Calculated properties

Ba3Rh4Sn4 (I-42m, No. 121), Ga_Sn center, 1 in 12 / r2SCAN / substitution energy 0.28 eV
Cd2SSe2Zn(110) surface (Cmc21, No. 36), 6.2 Å film / PBEsol / electron affinity 3.86 eV
CsCl-type SeTh(110) surface, 5.1 Å film / HSEsol (remark: doubtful: it includes the strain energy of another functional's geometry) / surface energy 1.09 J/m2
Al4AsPSb2 (P3m1, No. 156), In_Al center (next to 1 As and 3 Sb), 1 in 36 / HSE06 / calculated widest gap near the Fermi level 0.995 eV / calculated gap between filled and empty levels 0.995 eV
AlBiLa6 (P4/mmm, No. 123) / r2SCAN / density of states within about 0.4 eV of the Fermi level 1.179 states/eV per atom
Ag4Cu(001) surface (C2/c, No. 15), 6.9 Å film / LDA / calculated band gap 0.00 eV
VGe2 (I4/mmm), neutral V vacancy, 27-atom cell / v2-sregTM / density of states within about 0.4 eV of the Fermi level 0.608 states/eV per atom
Ir3Te2 (R32, No. 155) / r2SCAN / lattice constant a 6.608 Å / lattice constant c 7.969 Å / density 13.75 g/cm³ / mean distance to the nearest neighbour 2.589 Å / mean distance from Te to its 6 nearest neighbours 2.645 Å
As2Be(100) surface (P21/c, No. 14), 8.4 Å film / PBEsol+D3(BJ) / ionization energy 4.80 eV
Sc6As5Se (C2/m), (010) surface, 17.2 Å film / r2SCAN / calculated band gap 0.00 eV
CrRh3(11-20) surface (P-6m2, No. 187), 4.0 Å film / r2SCAN / work function 4.39 eV
AlSr(11-20) surface (R-3m, No. 166), 6.7 Å film / HSE03 / density of states within about 0.2 eV of the Fermi level 0.680 states/eV per atom
SrNbNO2 (Ima2), S substituting for N, 1 in 6 / r2SCAN / lattice constant a 8.020 Å / lattice constant b 5.859 Å / lattice constant c 5.933 Å / mean distance from the doped site to its nearest neighbour 2.433 Å / change in volume per atom 3.613 %
W2Mo5 (I4/mmm) / r²SCAN+SOC (remark: doubtful) / density of states within about 0.2 eV of the Fermi level 0.478 states/eV per atom
Co5Ni2Rh (Pmmn, No. 59), Co_Ni⁰ center, 32-atom cell / r2SCAN / mean outward shift of the defect site's first shell of neighbours 0.002 Å / largest shift of a host atom 0.017 Å
FeAlGe (I4mm), neutral Al-on-Fe antisite, 27-atom cell / r2SCAN / net spin moment of the cell 10 μB / largest spin moment on one atom 1.578 μB
Hg2MgS3(010) surface (Imm2, No. 44), 18.4 Å film / r2SCAN / surface energy 0.27 J/m2
cristobalite-type GeO2 (P41212, No. 92) / HSE06 / calculated smallest direct gap 5.402 eV; vs measured: GeO2 (rutile, P42/mnm): band gap 4.68 eV (10 K, optical absorption)
InS2Sc4 (Cmcm, No. 63), V_In⁰ center, 28-atom cell, from the pure elements / HSE06 (remark: doubtful: it includes the strain energy of another functional's geometry) / formation energy 2.32 eV
BNi2Rh4Ti2 (I4/mmm, No. 139) / PET-OMat-S (machine-learned potential) / elastic constant C44 88.95 GPa / Poisson's ratio (Hill average) 0.318 / longitudinal speed of sound in a polycrystal 6.031 km/s / transverse speed of sound in a polycrystal 3.116 km/s / elastic Debye temperature 443.3 K
Ga2AlAs3 (C2), (100) surface, 18.0 Å film / PBEsol / ionization energy 5.06 eV
Al8Mn4Y (I4/mmm, No. 139), Y_Al⁰ center (12-fold site), 26-atom cell / HSE06 / density of states within about 0.4 eV of the Fermi level 0.347 states/eV per atom
ClO4PU (Cmcm, No. 63) / MS-PBEl / largest spin moment on one atom 1.991 μB
Sr3Al2Si2 (Immm), Sn substituting for Si, 25% Sn / LDA / density of states within about 0.4 eV of the Fermi level 0.372 states/eV per atom